Computed values

According to r2SCAN, YZnSn2 (P4/nmm) has an E_f of -0.49 eV per atom.
At the PBEsol level, In3Ir2Ag (P4/mmm) (lattice parameters set to Cd3Ir2Ag values) (remark: without LO-TO splitting) shows a highest optical phonon frequency at Γ of 188 cm-1.
According to HSE06, AlBNP (Pmm2) (-1% equibiaxial strain in (010)) has an electronic DOS in a window of about ±0.2 eV centered on the Fermi energy of 0.137 states/eV per atom, a strain energy per atom of 2.117 meV/atom and a direction-averaged in-plane stress σip (positive for tension) of -2.632 GPa.
At the PBEsol level, MgZn4SeTe4 (Imm2) (+2.4% uniaxial strain along [001]) (remark: without LO-TO splitting) shows a highest optical phonon frequency at Γ of 300 cm-1.
At the SevenNet-l3i5 (machine-learned potential) level, Pt3Au2Cu (P-3m1) (uniaxial strain ε = -0.5% along [1-100]) (remark: without LO-TO splitting) shows a highest optical phonon frequency at Γ of 223 cm-1.
According to PBEsol, MnRh (Pm-3m) (remark: not the ground state) has a V/N of 13.3 Å³ per atom. In the lab, it shows a volume of 14.10 Å³/atom (diffraction).
According to PBEsol, zinc-blende BeS (F-43m) (-1.5% biaxial strain in the (111) plane, other dimensions held) has a strain energy per atom of 5.208 meV/atom and a direction-averaged in-plane stress σip (positive for tension) of -3.975 GPa.
At the AK13 level, Na3Ag2AuF6 (C2/m) shows a mean electronic dielectric constant ε∞ of 2.850 and a n_avg (long-wavelength limit, mean over directions) of 1.688.
At the optB88-vdW level, YTiAg4 (Cmmm) (remark: doubtful: it includes the strain energy of another functional's geometry) shows an E_f of -0.13 eV per atom.
According to r²SCAN+D3(BJ), ordered CdS0.25Se0.25Te0.5 (I-42m) (remark: doubtful: it includes the strain energy of another functional's geometry) has an E_f of -0.62 eV per atom.
According to r2SCAN, AgCu2Sn2 (P-6m2) (remark: without LO-TO splitting) has a highest optical phonon frequency at Γ of 203 cm-1.
At the HSE06 level, CaLaAuCu (Amm2) shows a V/N of 26.1 Å³ per atom.
According to PBEsol, ordered In0.2Ga0.8Sb0.2P0.8 (Cm) has an E_f of -0.28 eV per atom.
According to rev-vdW-DF2, TaSiP (P4/nmm) has an electronic DOS in a window of about ±0.2 eV centered on the Fermi energy of 0.236 states/eV per atom.
According to r2SCAN, RuPSe (P2_1/c) (+2.25% equibiaxial strain in (001)) has a maximum first-shell bond length around phosphorus of 2.445 angstrom and a strain perpendicular to the (001) plane of -0.889 %.
According to HSE06, TiIrRhCd (F-43m) has an incompressibility of 214 GPa.
According to LDA, In7As2Sb5 (R3m) (uniaxial strain ε = +0.75% along [11-20]) has a calculated band gap of 0.00 eV.
At the PBEsol level, CuAu2Zn (P4/mmm) shows an E_f of -0.15 eV per atom.
At the PBEsol level, CuBi2ReO6 (C2/m) (remark: doubtful: two programs disagree under PBEsol) shows an electronic DOS in a window of about ±0.2 eV centered on the Fermi energy of 0.274 states/eV per atom.
According to r2SCAN, AgAlSiSe4 (I-4) has a mean electronic dielectric constant ε∞ of 6.219, a n_avg (long-wavelength limit, mean over directions) of 2.494 and a birefringence (ne − no) of -0.047.
At the r²SCAN+SOC level, HgSn2Se2Te (P3m1) (remark: doubtful: it includes the strain energy of another functional's geometry) shows an E_f of -0.26 eV per atom.
According to HSE06+D3(BJ), Ca2SCl2 (R-3m) has a calculated band gap of 4.88 eV.
According to PBEsol, ordered Mg0.8Zn0.2S0.6Se0.4 (R3m) (+0.5% equibiaxial strain in (0001)) (remark: without LO-TO splitting) has a highest optical phonon frequency at Γ of 390 cm-1.
At the HSEsol level, Cd5Mn3Se4Te4 (R3m) (remark: not the ground state) shows a magnetic moment of 0.94 μB per atom.